## Na$_2$NBr (space group P$\bar{6}$m2), neutral $\mathrm{Va_{Na}}$ defect (next to 3 Br, 3 N and 3 Na), 32-atom cell
GGA-PBEsol results
D(E) averaged from about 0.4 eV below to about 0.4 eV above E$_F$: 0.315 states/eV per atom

## NbVO$_4$(1 1 0) surface (space group I4$_1$md), 7.0 Å film
GGA-PBEsol results
E$_{surf}$: 1.02 J/m^2

## NiCoSi$_2$(1 1 0) surface (space group Pmm2), 8.7 Å film
GGA-PBE results
mean nearest-neighbor separation: 2.309 Å
vertical distance between the film's topmost and bottommost nuclei: 6.699 Å
shortest interatomic distance d$_{min}$: 2.244 Å

## NbTaLi$_2$O$_6$ (space group R3)
GGA-PBE results
formation energy referenced to the R$\bar{3}$ phases of LiNbO$_3$ and LiTaO$_3$: 0.814 meV/atom

## Al$_6$NbTa(0 1 0) surface (space group C2/m), 9.6 Å film
optB88-vdW results
D(E) averaged from about 0.2 eV below to about 0.2 eV above E$_F$: 0.445 states/eV per atom

## Mg$_4$TeSe$_3$ (space group R3m), $\mathrm{Br_{Se}}$ defect (site 1 of 3), under -3% of biaxial strain in the (0001) plane (on the ordered crystal's own axes), 1 in 12
GGA-PBE results
remark: doubtful
M$_{tot}$ per cell: 0.478 μ_B
highest spin magnetic moment among all atomic sites: 0.010 μ_B

## Mo$_2$WS$_3$Se$_3$, sheet
GGA-PBEsol results
heat of formation: -0.82 eV per atom

## CsFe2As2 (space group I4/mmm), (101) surface, 7.2 Å film
GGA-PBEsol results
D(E) averaged from about 0.2 eV below to about 0.2 eV above E$_F$: 0.842 states/eV per atom
spin polarisation in the vicinity of the Fermi level: -48.09 %
highest spin magnetic moment among all atomic sites: 2.164 μ_B

## Sn$_4$S$_5$Se$_3$ (space group R3m)
DFT-LDA results
computed largest spacing between adjacent energy levels near the Fermi level: 0.359 eV
computed HOMO-LUMO gap: 0.359 eV
expt.: SnS1.25Se0.75 (alloy, P-3m1): optical gap = 1.71 eV (300 K, piezoreflectance)

## Ti$_2$SiGe(11$\bar{2}$0) surface (space group P$\bar{6}$m2), 3.5 Å film
GGA-PBEsol results
remark: doubtful
D(E) averaged from about 0.2 eV below to about 0.2 eV above E$_F$: 0.465 states/eV per atom

## Ga$_3$PAsSb (space group Cm)
r²SCAN+D3(BJ) results
computed bandgap energy: 0.51 eV

## MoWO$_6$ (space group P4cc)
GGA-PBE results
unit cell dimension a: 5.281 Å
lattice constant c: 8.138 Å

## Pt$_4$S$_2$Se$_3$Te$_3$ (space group P3m1)
PBE+D3(BJ) results
D(E) averaged from about 0.4 eV below to about 0.4 eV above E$_F$: 0.328 states/eV per atom

## Ga2Al2Sb3As (space group Cm)
GGA-PBE results
density ρ: 4.639 g/cm³
mean nearest-neighbor separation: 2.598 Å
unit cell dimension a: 14.30 Å
cell length b: 4.311 Å
lattice constant c: 7.473 Å
conventional-cell β: 100.1 degrees

## Ru$_5$Si$_3$(1 0 0) surface (space group Pbam), 5.2 Å film
DFT-LDA results
D(E) averaged from about 0.2 eV below to about 0.2 eV above E$_F$: 0.983 states/eV per atom

## SnSeS(1 1 0) surface (space group Imma), 5.3 Å film
revPBE+D3(BJ) results
remark: doubtful: it includes the strain energy of another functional's geometry
E$_{surf}$: 0.59 J/m^2

## AuZnGe$_2$ (space group Pmn2$_1$)
revPBE results
computed bandgap energy: 0.00 eV

## 2H-cadmium iodide, sheet, 2 layers
optB88-vdW results
EA: 4.22 eV

## Pb2Sn2S2TeSe (space group Pm)
GGA-PBE results
atomic volume: 29.4 Å3/atom

## MoWTe$_4$ (space group Cm), sheet, 3 layers
HSE results
computed minimum direct energy gap: 1.440 eV

## NbTiBa$_2$S$_6$(10$\bar{1}$0) surface (space group P$\bar{3}$m1), 5.8 Å film
DFT-LDA results
D(E) averaged from about 0.2 eV below to about 0.2 eV above E$_F$: 0.115 states/eV per atom

## Ta2PdS6 (space group C2/m)
DFT-LDA results
D(E) averaged from about 0.2 eV below to about 0.2 eV above E$_F$: 0.154 states/eV per atom

## TiHfSi$_4$ (space group F222), neutral $\mathrm{C_{i}}$ defect, 36-atom cell, from the pure elements
r²SCAN results
remark: doubtful: it includes the strain energy of another functional's geometry
formation energy: 1.97 eV

## Al$_2$Cu$_3$Ni$_3$(11$\bar{2}$0) surface (space group R$\bar{3}$m), 4.1 Å film
MACE-MPA-0 (machine-learned potential) results
E$_{surf}$: 1.62 J/m^2

## AlGa$_3$As$_4$ (space group R3m), neutral $\mathrm{Ga_{i}}$ defect, 32-atom cell, from the pure elements
PET-OMat-S (machine-learned potential) results
formation energy: 2.30 eV

## Ga$_2$AsSb (space group R3m), neutral $\mathrm{As_{Sb}}$ defect (site 1 of 2), 32-atom cell, from the pure elements
GGA-PBEsol results
formation energy: -0.39 eV

## MoWS$_2$Te$_2$ (space group P$\bar{6}$m2), neutral $\mathrm{Te_{Mo}}$ defect, 24-atom cell, from the pure elements
DFT-LDA results
remark: doubtful: it includes the strain energy of another functional's geometry
formation energy: 3.64 eV

## corundum-type gallium oxide(0001) surface, 9.1 Å film
MACE-MPA-0 (machine-learned potential) results
E$_{surf}$: 0.98 J/m^2

## AlGa$_2$PAs$_2$(1 0 0) surface (space group I$\bar{4}$m2), 5.9 Å film
GGA-PBE results
valence band maximum below the vacuum level: 5.12 eV

## 2H-SnS2 (space group P-3m1), sheet, 2 layers
PBE+D3(BJ) results
harmonic mean of the directional hole effective masses: 0.438 mₑ

## ZnCd$_2$Te$_3$(11$\bar{2}$0) surface (space group P3m1), 9.0 Å film
GGA-PBEsol results
computed bandgap energy: 1.55 eV

## nickel disilicide (space group I4/mcm)
GGA-PBEsol results
unit cell dimension a: 5.497 Å
lattice constant c: 4.835 Å
density ρ: 5.221 g/cm³
mean nearest-neighbor separation: 2.404 Å
shortest interatomic distance d$_{min}$: 2.404 Å
expt.: NiSi2 (cubic, Fm-3m): density = 4.83 g/cm³ (298 K)